DFT (r2SCAN) run on Zr6MnRu3Al2O2 (R-3m, no. 166) finished: largest site-resolved magnetic moment = 3.30 Bohr magnetons, Js = 0.00 T, absolute DOS spin polarization at EF = 0.00 %, min(E_non-FM) − EFM = -21 meV per magnetic atom
DFT (r2SCAN) run on Y6Co13Cu5 (P-3m1, no. 164) (remark: the magnetic order is undecided) finished: largest site-resolved magnetic moment = 1.65 Bohr magnetons, Js = 0.52 T, absolute DOS spin polarization at EF = 24 %, min(E_non-FM) − EFM = 2 meV per magnetic atom
DFT (r2SCAN) run on Ni3Mo8N12 (C2/m) finished: largest site-resolved magnetic moment = 0.62 Bohr magnetons, Js = 0.00 T, absolute DOS spin polarization at EF = 0.00 %, min(E_non-FM) − EFM = -18 meV per magnetic atom
DFT (r2SCAN) run on nickel metaphosphate (C2/c, no. 15) finished: largest site-resolved magnetic moment = 1.70 Bohr magnetons, Js = 0.00 T, min(E_non-FM) − EFM = -4 meV per magnetic atom
DFT (r2SCAN) run on double perovskite Sr2YbRuO6 finished: largest site-resolved magnetic moment = 1.57 Bohr magnetons, Js = 0.00 T, min(E_non-FM) − EFM = -29 meV per magnetic atom; vs expt.: ordered moment = 2.1 μB (for Ru, at 2 K, by neutron diffraction, on a powder)
r2SCAN+U+rVV10 run on La2BiNiO6 (P-1, no. 2) finished: largest site-resolved magnetic moment = 1.66 Bohr magnetons, Js = 0.00 T, min(E_non-FM) − EFM = -51.1 meV per magnetic atom
r2SCAN+rVV10 run on YBiIrO5 (P21/c, no. 14) finished: largest site-resolved magnetic moment = 0.41 Bohr magnetons, Js = 0.00 T, min(E_non-FM) − EFM = -2 meV per magnetic atom
DFT (r2SCAN) run on Zr2FePd (Fm-3m, no. 225) (remark: the magnetic order is undecided) finished: largest site-resolved magnetic moment = 2.10 Bohr magnetons, Js = 0.11 T, absolute DOS spin polarization at EF = 28 %, min(E_non-FM) − EFM = 2 meV per magnetic atom
DFT (r2SCAN) run on RuO2 (I4/m) finished: largest site-resolved magnetic moment = 0.80 Bohr magnetons, Js = 0.00 T, absolute DOS spin polarization at EF = 0.00 %, min(E_non-FM) − EFM = -59 meV per magnetic atom
DFT (r2SCAN) run on SrN2 (Pa-3) finished: largest site-resolved magnetic moment = 0.35 Bohr magnetons, Js = 0.00 T, min(E_non-FM) − EFM = -33.7 meV per magnetic atom
DFT (r2SCAN) run on Li2MoTe3 (C2/m) finished: largest site-resolved magnetic moment = 1.31 Bohr magnetons, Js = 0.00 T, absolute DOS spin polarization at EF = 0.00 %, min(E_non-FM) − EFM = -15 meV per magnetic atom
DFT (r2SCAN) run on NbRuIn2Sn3 (P42/mcm, no. 132) (remark: the magnetic order is undecided) finished: largest site-resolved magnetic moment = 0.18 Bohr magnetons, Js = 0.03 T, absolute DOS spin polarization at EF = 3 %, min(E_non-FM) − EFM = 1 meV per magnetic atom
r2SCAN+rVV10 run on Cr2SnTe5 (P3m1, no. 156) (remark: the magnetic order is undecided) finished: largest site-resolved magnetic moment = 3.29 Bohr magnetons, Js = 0.32 T, absolute DOS spin polarization at EF = 37 %, min(E_non-FM) − EFM = 0.0 meV per magnetic atom
DFT (r2SCAN) run on Y2Fe2O5F2 (I41/amd) finished: largest site-resolved magnetic moment = 3.82 Bohr magnetons, Js = 0.00 T, min(E_non-FM) − EFM = -197 meV per magnetic atom
r2SCAN+rVV10 run on Fe2NbSb (P3m1, no. 156) (remark: the magnetic order is undecided) finished: largest site-resolved magnetic moment = 2.85 Bohr magnetons, Js = 0.49 T, absolute DOS spin polarization at EF = 63 %, min(E_non-FM) − EFM = 0.0 meV per magnetic atom
DFT (r2SCAN) run on Ge3MoN3 (P4/nmm) finished: largest site-resolved magnetic moment = 0.26 Bohr magnetons, Js = 0.00 T, absolute DOS spin polarization at EF = 0.00 %
DFT (r2SCAN) run on Ba8Mo8O23 (I4/mmm, no. 139) finished: largest site-resolved magnetic moment = 0.91 Bohr magnetons, Js = 0.01 T, absolute DOS spin polarization at EF = 60 %
DFT (r2SCAN) run on Y2RuO6 (P212121, no. 19) finished: largest site-resolved magnetic moment = 1.03 Bohr magnetons, Js = 0.20 T, min(E_non-FM) − EFM = 4 meV per magnetic atom
r2SCAN+rVV10 run on MnPdSb6 (Pn-3, no. 201) finished: largest site-resolved magnetic moment = 3.18 Bohr magnetons, Js = 0.00 T, absolute DOS spin polarization at EF = 0.00 %, min(E_non-FM) − EFM = -104 meV per magnetic atom
DFT (r2SCAN) run on BaCo4Pt2 (P-3) (remark: the magnetic order is undecided) finished: largest site-resolved magnetic moment = 2.01 Bohr magnetons, Js = 0.72 T, absolute DOS spin polarization at EF = 60 %, min(E_non-FM) − EFM = 0.0 meV per magnetic atom
r2SCAN+U run on FeAlO3 (C2/m, no. 12) finished: largest site-resolved magnetic moment = 3.99 Bohr magnetons, Js = 0.00 T, min(E_non-FM) − EFM = -17.1 meV per magnetic atom; vs expt.: FeAlO3 (orthorhombic, Pna21): saturation moment per atom = 0.08 μB (powder, approximate, spontaneous magnetization per Fe)
r2SCAN+U run on WO (P42/mmc) finished: largest site-resolved magnetic moment = 1.49 Bohr magnetons, Js = 0.00 T, min(E_non-FM) − EFM = -430 meV per magnetic atom
DFT (r2SCAN) run on ZrTi2Mn3 (R3m, no. 160) finished: largest site-resolved magnetic moment = 3.02 Bohr magnetons, Js = 0.53 T, absolute DOS spin polarization at EF = 56 %
DFT (r2SCAN) run on W4MnSi2 (C2/m) finished: largest site-resolved magnetic moment = 2.59 Bohr magnetons, Js = 0.00 T, absolute DOS spin polarization at EF = 0.00 %, min(E_non-FM) − EFM = -68 meV per magnetic atom
DFT (r2SCAN) run on LiZnCo4Mo2N8 (P-42m) finished: largest site-resolved magnetic moment = 2.02 Bohr magnetons, Js = 0.00 T, absolute DOS spin polarization at EF = 0.00 %, min(E_non-FM) − EFM = -179 meV per magnetic atom
DFT (r2SCAN) run on Mn2TiSi (I4/mmm) finished: largest site-resolved magnetic moment = 2.09 Bohr magnetons, Js = 0.49 T, absolute DOS spin polarization at EF = 98 %, min(E_non-FM) − EFM = 44 meV per magnetic atom
DFT (r2SCAN) run on MoMnSi (Pnma, no. 62) finished: largest site-resolved magnetic moment = 2.89 Bohr magnetons, Js = 0.00 T, absolute DOS spin polarization at EF = 0.00 %, min(E_non-FM) − EFM = -79 meV per magnetic atom
r2SCAN+rVV10 run on RhVS4 (P-3m1, no. 164) (remark: the magnetic order is undecided) finished: largest site-resolved magnetic moment = 1.06 Bohr magnetons, Js = 0.05 T, absolute DOS spin polarization at EF = 14 %, min(E_non-FM) − EFM = -4 meV per magnetic atom
r2SCAN+rVV10 run on CoAu2Mo2Te5 (P21/m) finished: largest site-resolved magnetic moment = 2.13 Bohr magnetons, min(E_non-FM) − EFM = 71 meV per magnetic atom
DFT (r2SCAN) run on Fe7Co8In (Pm-3m, no. 221) finished: largest site-resolved magnetic moment = 3.12 Bohr magnetons, Js = 2.12 T, absolute DOS spin polarization at EF = 34 %, min(E_non-FM) − EFM = 243 meV per magnetic atom
r2SCAN+U run on Ni3VO5 (C2/m, no. 12) finished: largest site-resolved magnetic moment = 1.69 Bohr magnetons, Js = 0.00 T, min(E_non-FM) − EFM = -53 meV per magnetic atom
r2SCAN+U+rVV10 run on Bi2CoO5 (P1, no. 1) finished: largest site-resolved magnetic moment = 1.79 Bohr magnetons, Js = 0.00 T, absolute DOS spin polarization at EF = 0.00 %